crystal & symmetry & system & method & remark & result & experiment \\
\hline
Co$_2$Se$_3$ & - & (0001) slab, approximately 10 Å thick, with Mn on the outermost Co sites & HSE06 & - & magnetic moment per atom 0.40 μB per atom & - \\
β-Ga$_2$Se$_3$ & - & Hg$_\text{Ga}$ (site 2 of 2), 1 out of 20 & PBEsol+D3 & doubtful: it includes the strain energy of another functional's geometry & substitutional energy 1.39 eV & - \\
Pd$_2$Co$_5$Fe & P3m1 & (11-20) slab, thickness t = 6.4 Å & HSE06 & doubtful: the cells may be in different spin or electronic states, so their differences needn't come from the stated change & magnetic moment per atom 1.72 μB per atom & - \\
Ga$_3$As$_2$Sb & P31m & (10-10) slab, thickness t = 12.3 Å & TASK & - & valence band maximum below the vacuum level 4.98 eV & - \\
Sb2Se2Te & R-3m & P substituting for Sb, 1 in 14 & BEEF-vdW & - & calculated largest E$_g$ near the Fermi energy 0.834 eV; calculated ε(lowest unoccupied) − ε(highest occupied) 0.834 eV & - \\
CuO2Br & R-3m & (11-20) surface, 9.4 Å film & HISS & - & density of states within about 0.2 eV of the Fermi energy 0.076 states/eV per atom; DOS spin polarization near E$_F$ 43.70 %; maximum local spin moment 1.022 Bohr magnetons & - \\
Al$_2$TaTi$_3$N$_2$ & P3m1 & neutral Ta$_\text{Ti}$ (site 2 of 3), 32-atom supercell, elemental reference states & PBEsol & - & defect formation energy 0.84 eV & - \\
Fe6CoPd5 & Immm & (001) surface, 16.8 Å film & EAM (force field) & - & surface energy 1.69 J m-2 & - \\
Ca2Ni3O8 & C2/m & (110) surface, 15.0 Å film & PBEsol & - & surface energy 1.14 J m-2 & - \\
AlN & P4$_2$/mnm & - & PBEsol & - & bulk elastic modulus 190 GPa & AlN (wurtzite, P63mc): bulk modulus = 208 GPa (powder, high-pressure XRD) \\
Zn$_2$CuBa & R-3m & (11-20) slab, thickness t = 4.3 Å & r2SCAN & - & avg. NN distance r$_{NN}$ 2.670 Å; film thickness measured between the outermost atomic centers 2.654 Å; minimum distance between any two atoms 2.436 Å & - \\
MnN & Fm-3m & Se$_\text{N}$, 1 out of 16 & PBEsol & not the ground state & density of states within about 0.4 eV of the Fermi energy 0.678 states/eV per atom; DOS spin polarization near E$_F$ -2.81 %; cell spin magnetic moment 42.55 Bohr magnetons; maximum local spin moment 2.648 Bohr magnetons & - \\
MgBaTe$_2$O$_7$ & Ama2 & La$_\text{Ba}$, 1 out of 4 & PBEsol+D3(BJ) & doubtful: it includes the strain energy of another functional's geometry & substitutional energy -0.74 eV & - \\
CuSc$_4$Te & P2$_1$/m & S$_\text{Te}$, 1 out of 4 & r²SCAN+SOC & - & density of states within about 0.4 eV of the Fermi energy 0.949 states/eV per atom & - \\
V6SiC3 & P21/m & neutral V-on-Si antisite, 40-atom cell & r2SCAN & - & average nearest-neighbor outward relaxation at the defect site 0.019 Å; largest host-atom relaxation distance 0.074 Å & - \\
Y$_3$C$_2$ & R-3m & - & r2SCAN & - & volume per atom 21.5 A^3/atom & - \\
Al$_4$GaInSbAs$_5$ & Cm & - & PET-OMAD-S (machine-learned potential) & - & bulk elastic modulus 60 GPa & - \\
Pt$_2$YSrP$_2$ & P-3m1 & - & HSE06 & - & calculated energy gap 0.00 eV & - \\
Ni$_2$Fe$_3$Mn & C2/m & (001) slab, thickness t = 15.6 Å & PBEsol & doubtful & density of states within about 0.2 eV of the Fermi energy 1.029 states/eV per atom; DOS spin polarization near E$_F$ -11.31 %; maximum local spin moment 3.443 Bohr magnetons & - \\
Ni2Zn2Ge & P-3m1 & (10-10) surface, 3.4 Å film & BEEF-vdW & - & WF 4.58 eV & - \\
NiNb$_2$ & I4/mcm & Zr$_\text{Nb}$, 1 out of 16 & r²SCAN+rVV10 & - & density of states within about 0.4 eV of the Fermi energy 0.991 states/eV per atom & - \\
YAu2In & P63/mmc & - & PBEsol & - & bulk elastic modulus 108 GPa & - \\
wurtzite GaN & - & Au$_\text{Ga}$, 5.56% Au-doped & TM & - & cell spin magnetic moment 2 Bohr magnetons; maximum local spin moment 0.536 Bohr magnetons & - \\
Zn$_2$Ni$_3$W & P4/mmm & (110) slab, thickness t = 5.6 Å & vdW-DF-cx & doubtful: it includes the strain energy of another functional's geometry & surface energy 2.53 J m-2 & - \\